Computed values

With revPBE, we obtain for YNiC₂ [No. 38] a unit-cell parameter a of 3.637 Å, a b-axis length of 4.537 Å and a cell parameter along the c axis of 6.037 Å. When it is measured, a = 3.573, b = 4.508, c = 6.035 Å (orthorhombic CeNiC2-type, Amm2 setting, powder XRD, on the paper's own axes).

With B3LYP, we obtain for zircon-type YbPO₄ a unit-cell parameter a of 6.886 Å and a cell parameter along the c axis of 6.021 Å. Measurements on it find a = 6.816, c = 5.966 Å (tetragonal).

With HSE, we obtain for Th₃Si₂ [No. 127] a unit-cell parameter a of 7.863 Å and a cell parameter along the c axis of 4.145 Å. When Th3Si2 (P4/mbm) is measured, a = 7.835, c = 4.154 Å (tetragonal).

With HSEsol, we obtain for hcp Zr a unit-cell parameter a of 3.220 Å and a cell parameter along the c axis of 5.094 Å. Experiment gives it a = 3.232, c = 5.148 Å (α, hP2, 298 K).

With r²SCAN, we obtain for triclinic RuP₄ a unit-cell parameter a of 4.738 Å, a b-axis length of 7.177 Å and a cell parameter along the c axis of 7.554 Å. In experiments on it, a = 4.713 Å (diffraction, on the paper's own axes).

Calculations on inverse spinel CuFe₂O₄ [No. 74] with GGA-PBE yield a unit-cell parameter a of 5.758 Å, a b-axis length of 5.782 Å and a cell parameter along the c axis of 8.977 Å.

Calculations on Zn₂GeO₄ [No. 148] with r2SCAN0 yield a unit-cell parameter a of 14.179 Å and a cell parameter along the c axis of 9.472 Å. As measured, it has a = 14.19, c = 9.46 Å (R-3).

Calculations on Heusler Rh₂MnSn [No. 225] with B3LYP yield a unit-cell parameter a of 6.349 Å. As measured, it has a = 6.242 Å (L2_1 Heusler, 293 K).

Calculations on hexagonal close-packed Mg with vdW-DF2 yield a unit-cell parameter a of 3.193 Å and a cell parameter along the c axis of 5.240 Å. When it is measured, a = 3.209, c = 5.211 Å (hcp).

Calculations on CdI2-type CoBr₂ with revTPSS (remark: it relaxed far from the starting structure) yield a unit-cell parameter a of 3.732 Å and a cell parameter along the c axis of 7.765 Å. Experimentally, CoBr2 (P-3m1) has a = 3.7, c = 6.13 Å (CdI2 type (C6)).

Calculations on ErPO4 [I41/amd] with AM05 yield a unit-cell parameter a of 6.852 Å and a cell parameter along the c axis of 5.954 Å. As measured, it has a = 6.851, c = 5.997 Å (diffraction).

Calculations on antifluorite Li₂S [No. 225] with AM05 yield a unit-cell parameter a of 5.685 Å. In experiments on it, a = 5.71 Å (fluorite, X-ray diffraction).

With HSEsol, we obtain for B2 PdAl a unit-cell parameter a of 3.031 Å. In experiments on PdAl (Pm-3m), a = 3.043 Å (CsCl type, high-temperature modification, X-ray diffraction).

With HSE, we obtain for cotunnite-type SrH₂ a unit-cell parameter a of 6.356 Å and a cell parameter along the c axis of 7.282 Å. In the lab, it shows a = 6.382, b = 3.874, c = 7.322 Å (powder X-ray diffraction, on the paper's own axes).

Calculations on tetragonal TiRh with BLYP yield a unit-cell parameter a of 3.002 Å and a cell parameter along the c axis of 3.456 Å. In the lab, it shows a = 2.95, c = 3.36 Å (tetragonally distorted CsCl type).

With r2SCAN+D4, we obtain for Ca₃WO₆ [No. 14] a unit-cell parameter a of 5.514 Å, a b-axis length of 5.801 Å, a cell parameter along the c axis of 9.666 Å and a unit-cell angle β of 124.47 deg. As measured, it has a = 5.54, b = 5.79 Å (powder XRD, on the paper's own axes).